Benchmark for K3NO4 (Pnma)

### Volume
| source | value | notes |
|---|---|---|
| measured | 15.38 Å³/atom | diffraction |
| HSE | 15.61 Å³/atom | calculated |
| r²SCAN | 15.29 Å³/atom | calculated |